* Z-phase NbCrN, (100) plane strained biaxially by -0.8%: PBEsol cell volume per atom 10.8 Å3/atom [experiment: unstrained NbCrN (P4/nmm): volume = 11.36 Å³/atom (diffraction)]
* TiSnS2Se2 in P-3m1: r2SCAN+rVV10 formation energy from the elements -0.94 eV/atom
* W2Cu5Pt7Au2 in I-42m: PET-OMat-S (machine-learned potential) minimum optical phonon frequency ω_min at the Γ point (imaginary modes negative) 57.85 cm^-1
* Zn5S3Se2 in Cm: PBE0 calculated bandgap energy 3.56 eV
* wurtzite cadmium sulfide, under +1.5% shear between [0001] and [11-20]: LDA elastic strain energy 0.259 meV atom⁻¹, shearing stress 0.228 GPa
* ZnSe (zinc selenide) in P63mc, initial space group P63mc, form 1: HSE06 calculated bandgap energy 2.46 eV [experiment: ZnSe (F-43m): band gap = 2.7 eV (p-type)]
* ZrRhAl5 in P4/mmm, -2.4% biaxial strain in the (100) plane: PBEsol calculated bandgap energy 0.00 eV
* LiLuNiSn in F-43m: HSE06 (remark: doubtful) electron effective mass 0.48 m₀